DFT-HSE06 predicts that Cu2MnSiSe4 (No. 121) (+1.6% biaxial strain in (001), no Poisson relaxation) (remark: without LO-TO splitting) has an ω_max(Γ) of 405 cm-1.

PET-MAD-S 1.6 (machine-learned potential) predicts that LaZr2Ir2 (No. 139) (at 1 GPa) has a V/N of 23 Å³/atom.

DFT-r2SCAN gives Ca10CuAg (No. 139) ((110) in-plane biaxial strain of -2.4%) a strain along the (110) plane normal of 1.420 %.

r2SCAN+D3(BJ)-ATM gives Sc2InAl2GaN6 (No. 6) an effective mass of electrons of 0.54 m₀.

PET-OMAD-S (machine-learned potential) predicts that Hg4ZnS3Se2 (No. 160) (lattice parameters set to Cd4ZnS3Se2 values) (remark: without LO-TO splitting) has an ω_max(Γ) of 316 cm-1.

DFT-r2SCAN predicts that beta-TeO3 ((11-20) in-plane biaxial strain of -3%) has a lattice constant a of 4.847 Å, a c of 12.69 Å, a density of 6.646 g/cc, a mean nearest-neighbor separation of 1.896 Å, a shortest O nearest-neighbour distance of 1.888 Å and a first-shell O bond distance (max.) of 1.914 Å. Measurements on unstrained TeO3 (R-3c) find a = 4.9, c = 13.02 Å (powder X-ray diffraction) and a density of 5.1 g/cm³.

DFT-r2SCAN gives 2H-AlN ((11-20) in-plane biaxial strain of -2.4%) a calculated electronic band gap of 5.1 eV. In the lab, unstrained AlN (2H, P63mc) shows a band gap of 6.2 eV (300 K).

PET-MAD-S 1.6 (machine-learned potential) gives Al7P2As3Sb2 (No. 160) ((10-10) in-plane biaxial strain of +1.5%) a frequency of the lowest Γ-point optical mode (negative values denote imaginary frequencies) of 36.60 cm-1.

SevenNet-l3i5 (machine-learned potential) predicts that TiPt2Ga (No. 194) has an arithmetic mean of the Voigt and Reuss shear moduli of 29.29 GPa, an E_VRH of 83.31 GPa, an elastic stiffness coefficient c11 of 240.8 GPa, an elastic stiffness coefficient c12 of 167.2 GPa, an elastic stiffness coefficient c13 of 140.4 GPa and an elastic stiffness coefficient c33 of 230.9 GPa.

DFT-r2SCAN predicts that La2Pt (No. 140) (lattice parameters set to La2Ni values) has a phonon-limited in-plane resistivity ρ_ab at 300 K of 128.8 μΩ cm, a c-axis ρ_e-ph at 300 K of 61.63 μΩ cm, a dimensionless electron–phonon coupling λ_el-ph of 1.120 and an electron mean free path (EMFP) at 300 K of 1.956 nm.

DFT (LDA) predicts that GeSi3 (No. 115) (ε_[100] = +2.4%, uniaxial) has a V/N of 21 Å³/atom.

DFT (LDA) predicts that Be3HgTe4 (No. 215) has a V/N of 24 Å³/atom.

MACE-MPA-0 (machine-learned potential) gives Ti3Rh2CoAl3 (No. 189) a frequency of the lowest Γ-point optical mode (negative values denote imaginary frequencies) of 91.61 cm-1.

DFT-PBEsol gives Sr3TaN3 (No. 63) a frequency of the lowest Γ-point optical mode (negative values denote imaginary frequencies) of 23.56 cm-1.

DFT-PBEsol predicts that SrCu2Si2 (Fmmm) has a V/N of 17 Å³/atom. Experimentally, SrCu2Si2 (I4/mmm) has a volume of 17.64 Å³/atom (diffraction).

HISS predicts that SiSTe (No. 166) has a calculated electronic band gap of 0.0 eV.

DFT-PBEsol gives TiV2Cr (No. 123) an electronic density of states near the Fermi level (within about 0.2 eV) of 1.580 states/eV per atom and a mean magnitude of the group velocity on the Fermi surface of 2.902 10⁵ m/s.

DFT-HSE06 gives LiZnSBr (No. 156) (lattice parameters set to LiCdSBr values) a calculated minimum vertical band gap of 2.775 eV.

DFT-HSE06 predicts that BeAg2I4 (I-42m) has a V/N of 36 Å³/atom.

DFT-HSE06 predicts that Ga4PNAs2 (No. 6) has a V/N of 19 Å³/atom.

r2SCAN+rVV10+SOC gives PbHfSe3 (No. 2) a calculated minimum vertical band gap of 0.784 eV.

BEEF-vdW predicts that LaSeO3F (No. 11) has a V/N of 20 Å³/atom.

PET-MAD-S 1.6 (machine-learned potential) gives CsPbBiCl6 (No. 149) an arithmetic mean of the Voigt and Reuss shear moduli of 2.54 GPa, an E_VRH of 7.12 GPa, an elastic stiffness coefficient c11 of 20.83 GPa, an elastic stiffness coefficient c12 of 16.76 GPa, an elastic stiffness coefficient c13 of 9.68 GPa and an elastic stiffness coefficient c33 of 10.06 GPa.

AM05 gives Ti2Co3Al (No. 166) (lattice parameters set to Sc2Co3Al values) an electronic density of states near the Fermi level (within about 0.2 eV) of 1.006 states/eV per atom.